Task: estimate the PBEsol result for rhombohedral MgBe₃SeTe₃ (R3m) (uniaxially strained by -0.8% along [0001]).
Answer: softest optical mode frequency at q = 0 (negative if unstable) 34.12 cm-1

Task: estimate the RPA@r2SCAN result for orthorhombic PNO (I2₁2₁2₁).
Answer: enthalpy of formation -1.15 eV/atom
In the lab, PNO (alloy, I-42d) shows a formation enthalpy of -371.7 kJ/mol (298 K, high-temperature solution calorimetry in sodium molybdate melt).

Q: What does r2SCAN give for rhombohedral OsRbF₆ (R-3m) (fixed CsOsF₆ cell)?
A: The magnetic moment per atom is 0.38 μB/atom.

Task: estimate the PBEsol result for tetragonal AlCuMn (P4/nmm).
Answer: enthalpy of formation -0.23 eV/atom